r2SCAN predicts that CaMn2P2 (I4/mmm) (spins alternating (110) planes) has a density of states within about 0.4 eV of the Fermi level of 0.455 states/eV per atom and a largest spin moment on one atom of 2.663 μB. Experimentally, CaMn2P2 (P-3m1) has an ordered moment of 4.2 μB (for Mn, give or take 0.5, at a low temperature, by neutron diffraction, on a single crystal).
rev-vdW-DF2 gives monoclinic V2Cu2Se3S3 (No. 6) (-0.75% strain applied along the [001] axis) a volume of 18 Å³/atom.
HSE06 gives cubic MnSTe (No. 216) a bulk modulus of 74 GPa.
PET-MAD-S 1.6+D3(BJ) (machine-learned potential) predicts that monoclinic Ga4In2Te5Se (No. 8) (+3% biaxial (010) strain at constant perpendicular cell length) has an energy relative to the unstrained cell of 8.350 meV/atom and a mean in-plane stress, positive in tension of 1.339 GPa.
PET-OMat-S (machine-learned potential) gives tetragonal Cu2NiCoLa2Si4 (No. 99) (-1.5% isotropic strain within the (110) plane) an energy relative to the unstrained cell of 3.870 meV/atom and a mean in-plane stress, positive in tension of -2.495 GPa.
r2SCAN+rVV10 predicts that InGa2N2Sb (P3m1) has a formation energy of 0.0 eV/atom.
TASK gives triclinic C27H22N2O (No. 2) (P = 1 GPa) a hole mass (harmonic mean over directions) of 2.388 m_e.
r2SCAN gives hexagonal Bi2Si3O9 (No. 176) (-2.4% strain applied along the [1-100] axis) a calculated smallest direct gap of 4.165 eV.
HSE06 gives rhombohedral CsRb4H5 (No. 166) a calculated smallest direct gap of 3.691 eV.
PET-OMat-S (machine-learned potential) predicts that orthorhombic Cu5Ta3 (No. 65) (remark: doubtful: it relaxed to a cell whose proportions differ from the given one's by over 8%) has a shear modulus (Hill average) of 42.02 GPa, a Young's modulus (Hill average) of 116.6 GPa, a Poisson's ratio (Hill average) of 0.387, a longitudinal speed of sound in a polycrystal of 4.288 km/s, a transverse speed of sound in a polycrystal of 1.841 km/s and an elastic Debye temperature of 254.5 K.
PBEsol predicts that rhombohedral Ga3Rh4Ge (No. 146) has a formation energy of -0.6 eV/atom.
PET-OMat-S (machine-learned potential) predicts that Mn3N2 (I4/mmm) (-1% biaxial strain in the (001) plane) (remark: not the ground state) has an energy relative to the unstrained cell of 2.094 meV/atom and a mean in-plane stress, positive in tension of -3.761 GPa.
SevenNet-l3i5 (machine-learned potential) gives tetragonal AlYBaO4 (No. 107) a formation energy of -3.0 eV/atom.
HISS+SOC gives tetragonal HfZr4C4 (No. 87) a density of states within about 0.2 eV of the Fermi level of 0.212 states/eV per atom.
r2SCAN gives tetragonal AlIr3 (No. 140) (+2% isotropic strain within the (001) plane) a volume of 14 Å³/atom.
MS-B86bl predicts that monoclinic CrRbF3 (No. 12) has a net magnetic moment of 0.8 μB/atom.
PET-OMat-S (machine-learned potential) predicts that monoclinic PtPdB (No. 10) (+1.5% isotropic strain within the (001) plane) has an energy relative to the unstrained cell of 2.764 meV/atom and a mean in-plane stress, positive in tension of 2.122 GPa.
PET-MAD-S 1.6 (machine-learned potential) predicts that Hf2RuPdP2 (I-42d) has a formation energy of -0.8 eV/atom.
SevenNet-0 (machine-learned potential) gives monoclinic AgTeO3 (No. 11) a bulk modulus of 54 GPa.
HSE06 gives Ti3Ir2NiIn2Si (Amm2) (Pm order with 55% unlike pairs) (remark: doubtful: it includes the strain energy of another functional's geometry) a formation energy of -0.7 eV/atom.
N12 gives orthorhombic Al2Ti (No. 65) (+0.75% isotropic strain within the (100) plane) a volume of 16 Å³/atom. Experiment gives unstrained Al2Ti (Cmmm) a volume of 16.09 Å³/atom (diffraction).
rSCAN gives tetragonal AlRu5Ta4 (No. 123) a density of states within about 0.2 eV of the Fermi level of 0.701 states/eV per atom.
PBEsol gives rhombohedral WCoY2O6 (No. 148) (lattice fixed to that of Y2CoCrO6) a largest spin moment on one atom of 1.667 μB.
r2SCAN predicts that tetragonal Sn3PbMg4Ba2 (No. 115) has a density of states within about 0.2 eV of the Fermi level of 0.185 states/eV per atom.
HSE06 gives CaLa2TiO6 (R-3) a calculated smallest direct gap of 5.075 eV and a median energy of the optical transitions of 9.667 eV.
PBEsol+DMFT gives tetragonal Pt3Ru (No. 129) (P = 5 GPa) a largest lasting moment of a d shell in the paramagnet of 0.134 μB, a largest instantaneous moment of a d shell of 1.597 μB and a mass enhancement of the quasiparticles of 1.043.
HSE06+BSE gives rhombohedral MnH12TeO9 (No. 146) (P = 3 GPa) a binding energy of the lowest direct exciton of 1.156 eV and a refractive index at 589 nm with excitons of 1.659.
r2SCAN gives rhombohedral Hf4Ca3SrSb8 (No. 166) (P = 6 GPa) a lattice constant a of 8.208 Å, a lattice constant c of 21.56 Å, a density of 7.509 g/cm³, a mean distance to the nearest neighbour of 2.915 Å, a shortest distance from Sr to its first shell of neighbours of 3.108 Å and a longest distance from Sr to its first shell of neighbours of 3.108 Å.
PBEsol predicts that monoclinic Cd5SSeTe3 (No. 8) has a formation energy of -0.4 eV/atom.
rVV10 predicts that trigonal VZrS4 (No. 164) has a volume of 21 Å³/atom.
PBEsol gives tetragonal Ni4PdPtFe2 (No. 123) a lattice constant a of 3.632 Å, a lattice constant c of 7.196 Å, a density of 11.33 g/cm³ and a mean distance to the nearest neighbour of 2.556 Å.
evGW@r2SCAN gives orthorhombic BiBa2Li2Sb (No. 74) (-2% isotropic strain within the (001) plane) a calculated smallest direct gap of 0.664 eV.